In the lab, Ta2O5 (Amm2) shows a band gap of 4.0 eV (powder, diffuse reflectance).
Task: estimate the HSE06@PBE result for Ta2O5 (Cmmm).
Answer: theoretical lowest direct bandgap 4.517 eV

Task: estimate the revPBE result for tetragonal HfVO4 (I4_1md).
Answer: DOS within ~0.4 eV of E_F 0.358 states/eV per atom, spin polarisation of the electronic states near the Fermi level 97.78 % and maximum spin magnetic moment on a single atom 0.810 μB